First-principles data

Ba$_2$HgPuS$_5$ (Cc)
functional: r2SCAN+rVV10
volume: 26.5 Å^3/atom

YHgTl (P$\bar{3}$m1)
functional: DFT (r2SCAN)
EFG tensor eigenvalue V$_{zz}$ for Hg: 28.5 ×10²¹ V/m²
EFG asymmetry parameter η at the Hg site: 0.00
Hg NQCC (absolute value): 267 MHz
Hg NQR frequency ν$_{NQR}$ (highest line): 134 MHz

Sr$_3$Ga$_2$P$_4$ (Pnnm)
functional: r2SCAN with spin–orbit coupling
remark: The undoped crystal's own electrons and holes change the coefficient by 10 μV/K or more up to 10¹⁹ per cm³ at 900 K, and the second set's often at heavier doping and lower temperature too. Those values hang on the gap, and on giving electrons and holes the same relaxation time. r2SCAN usually makes a gap too narrow. HSE06 gives these bands a gap of 1.20 eV
Seebeck tensor component S$_{bb}$ at 900 K without doping: 235 μV K⁻¹

CdIn$_4$As$_4$Se (R3m), free holes
functional: r2SCAN with spin–orbit coupling
remark: The undoped crystal's own electrons and holes change the coefficient by 10 μV/K or more up to 10¹⁸ per cm³ at 300 K, up to 10¹⁹ at 600 K and up to 10²⁰ at 900 K, and the second set's often at heavier doping and lower temperature too. Those values, of which some even have their sign reversed, hang on the gap, and on giving electrons and holes the same relaxation time. r2SCAN usually makes a gap too narrow. HSE06 gives these bands a gap of 0.35 eV
thermopower at 900 K for a doping level of 1e+19 cm⁻³: 20 μV K⁻¹

La$_2$PtAu$_3$Zn$_4$ (P$\bar{4}$m2)
functional: DFT (r2SCAN)
EFG tensor eigenvalue V$_{zz}$ for La: 0.51 ×10²¹ V/m²
EFG asymmetry parameter η at the La site: 0.78
EFG tensor eigenvalue V$_{zz}$ for Pt: 18.3 ×10²¹ V/m²
EFG asymmetry parameter η at the Pt site: 0.00

Y$_2$PtCu (Pmn2$_1$)
functional: DFT (r2SCAN)
EFG tensor eigenvalue V$_{zz}$ for Pt: -19.8 ×10²¹ V/m²
EFG asymmetry parameter η at the Pt site: 0.65

FeSi$_4$P$_4$ (P1)
functional: GW (G0W0@r2SCAN)
calculated lowest direct bandgap: 1.65 eV
experiment: smallest direct gap = 1.29 eV (powder, diffuse reflectance)

YAsS$_3$ (Ama2)
functional: r2SCAN+rVV10
rms displacement u$_{rms}$ of Y along [100] at T = 298 K: 0.097 Å
√⟨u_b²⟩ of Y at 298 K: 0.110 Å
rms displacement of Y along c at 298 K: 0.113 Å
rms displacement u$_{rms}$ of As along [100] at T = 298 K: 0.120 Å
√⟨u_b²⟩ of As at 298 K: 0.113 Å
rms displacement of As along c at 298 K: 0.141 Å

La$_3$Au$_2$Al$_4$ (C2/m), 197Au Mössbauer spectroscopy
functional: DFT (r2SCAN)
QS(Au): 1.01 mm/s
EFG tensor eigenvalue V$_{zz}$ for Au: 8.31 ×10²¹ V/m²
EFG asymmetry parameter η at the Au site: 0.98

Ba$_8$In$_2$Bi (C2/m)
functional: DFT (r2SCAN)
EFG tensor eigenvalue V$_{zz}$ for In: -8.33 ×10²¹ V/m²
EFG asymmetry parameter η at the In site: 0.60
In NQCC (absolute value): 155 MHz
In NQR frequency ν$_{NQR}$ (highest line): 25.1 MHz
EFG tensor eigenvalue V$_{zz}$ for Bi: 13.2 ×10²¹ V/m²
EFG asymmetry parameter η at the Bi site: 0.14

K$_8$AuI$_4$Br$_3$ (R$\bar{3}$m)
functional: r2SCAN+rVV10
EFG tensor eigenvalue V$_{zz}$ for Au: -2.36 ×10²¹ V/m²
EFG asymmetry parameter η at the Au site: 0.00
Au NQCC (absolute value): 31.2 MHz
Au NQR frequency ν$_{NQR}$ (highest line): 15.6 MHz

MnScInSe$_3$ (Cmcm)
functional: r2SCAN with spin–orbit coupling
m$_L$(Mn) with the spin axis along [−0.16 1 0]: 0.023 μB
m$_L$(Mn) with the spin axis along [1 0.01 0]: 0.021 μB

Y$_3$Al$_3$Cr$_2$O$_{12}$ (Ia$\bar{3}$d), at 300 kelvin
functional: r2SCAN+U
frequency at 50% cumulative lattice thermal conductivity: 61 1/cm
frequency at 90% cumulative lattice thermal conductivity: 146 1/cm

NiRh9Pt2 (P4/mmm)
functional: r2SCAN with spin–orbit coupling
orbital magnetic moment of nickel with spins along c: 0.050 μB
orbital magnetic moment of platinum with spins along c: -0.002 μB
m$_{orb}$(Ni) for M ∥ [110]: 0.051 μB
m$_{orb}$(Pt) for M ∥ [110]: -0.009 μB

HgC3NH4Br2 (P-1)
functional: r2SCAN+rVV10
EFG tensor eigenvalue V$_{zz}$ for Hg: -39.7 ×10²¹ V/m²
EFG asymmetry parameter η at the Hg site: 0.29

ZrS2 (P63mc), holes
functional: HSE06 with spin–orbit coupling
thermopower at 300 K for a doping level of 1e+21 cm⁻³: 47 μV K⁻¹

Sc$_2$MgZr (R3m)
functional: DFT (r2SCAN)
EFG tensor eigenvalue V$_{zz}$ for Mg: -1.87 ×10²¹ V/m²
EFG asymmetry parameter η at the Mg site: 0.00
Mg NQCC (absolute value): 9.00 MHz
Mg NQR frequency ν$_{NQR}$ (highest line): 2.70 MHz
EFG tensor eigenvalue V$_{zz}$ for Zr: 5.73 ×10²¹ V/m²
EFG asymmetry parameter η at the Zr site: 0.00

Ce$_2$NHCl$_2$ (Ibam)
functional: DFT (r2SCAN)
calculated lowest direct bandgap: 0.50 eV

Ba$_5$As$_2$OS (Cmc2$_1$), n-type carriers
functional: HSE06 with spin–orbit coupling
thermopower at 900 K for a doping level of 1e+21 cm⁻³: -50 μV K⁻¹

Mg$_3$Pt$_2$Au (P4/mmm)
functional: DFT (r2SCAN)
EFG tensor eigenvalue V$_{zz}$ for Pt: 12.8 ×10²¹ V/m²
EFG asymmetry parameter η at the Pt site: 0.00
EFG tensor eigenvalue V$_{zz}$ for Au: 9.00 ×10²¹ V/m²
EFG asymmetry parameter η at the Au site: 0.00
Au NQCC (absolute value): 119 MHz
Au NQR frequency ν$_{NQR}$ (highest line): 59.5 MHz

Mg$_4$CdSe$_5$ (P3m1), free holes
functional: HSE06 with spin–orbit coupling
highest power factor normalised by the relaxation time at 300 K: 1.9 ×10¹⁰ W/(m K² s)
highest power factor normalised by the relaxation time at 600 K: 6.0 ×10¹⁰ W/(m K² s)
highest power factor normalised by the relaxation time at 900 K: 11 ×10¹⁰ W/(m K² s)

CaLaCuSe$_3$ (Cmcm)
functional: r2SCAN+rVV10 and r2SCAN
electron polaron mass: 1.3 m_e
hole polaron effective mass: 2.2 m_e

P42/mnm SnO2(110) on P42/mbc PdSe(110)
functional: r2SCAN+rVV10
work of separation: 0.50 J m⁻²
potential step due to the interface dipole: 0.54 eV

Y3Pd7Ge4 (C2/m)
functional: DFT (r2SCAN)
energy above hull (E$_{hull}$): 3 meV per atom

full-Heusler Ru$_2$TiGe
functional: HSE06 with spin–orbit coupling
undoped Seebeck coefficient at 600 K in the density-of-states scattering model: 578 μV K⁻¹
undoped Seebeck coefficient at 900 K in the density-of-states scattering model: 409 μV K⁻¹

potassium borohydride (P4$_2$/nmc), B interstitial ($\mathrm{B_{i}}$)
functional: r2SCAN with HSE06 band edges
remark: further charges may be stable
(+3/+1) level relative to the valence band maximum: 1.12 eV
(+3/+1) level's depth below the conduction band minimum: 6.28 eV
(+1/0) level relative to the valence band maximum: 4.04 eV
(+1/0) level's depth below the conduction band minimum: 3.36 eV
(0/−1) level relative to the valence band maximum: 4.84 eV
(0/−1) level's depth below the conduction band minimum: 2.56 eV

NaLiCoO$_3$ (C2/c)
functional: r2SCAN with spin–orbit coupling
magnetocrystalline anisotropy K: 1.01 MJ/m³
E$_{MCA}$: 0.39 meV per magnetic atom

a-Al$_{0.8}$Si$_{0.2}$O$_{0.36}$N$_{0.83}$/4H-SiC
functional: r2SCAN with hybrid band edges
remark: a learned potential made the glass; this method failed a lab check: barrier for electrons
conduction band offset (insulator relative to the semiconductor): 0.905 eV

CsHgPaCl$_6$ (P$\bar{3}$1c)
functional: r2SCAN+rVV10
EFG tensor eigenvalue V$_{zz}$ for Hg: 2.52 ×10²¹ V/m²
EFG asymmetry parameter η at the Hg site: 0.00

Ca$_3$(BO$_3$)P (P6$_3$/mmc), n-type carriers
functional: HSE06 with spin–orbit coupling
thermopower at 600 K for a doping level of 1e+18 cm⁻³: -524 μV K⁻¹
thermopower at 600 K for a doping level of 1e+19 cm⁻³: -336 μV K⁻¹
thermopower at 600 K for a doping level of 1e+20 cm⁻³: -203 μV K⁻¹
thermopower at 600 K for a doping level of 1e+21 cm⁻³: -111 μV K⁻¹

PuPd2Au4 (I4/mmm)
functional: DFT (r2SCAN)
EFG tensor eigenvalue V$_{zz}$ for Au: 21.0 ×10²¹ V/m²
EFG asymmetry parameter η at the Au site: 0.86

VOs (Pm$\bar{3}$m)
functional: DFT (r2SCAN)
spin-wave stiffness coefficient: 1670 meV Å²
exchange stiffness parameter: 18 pJ/m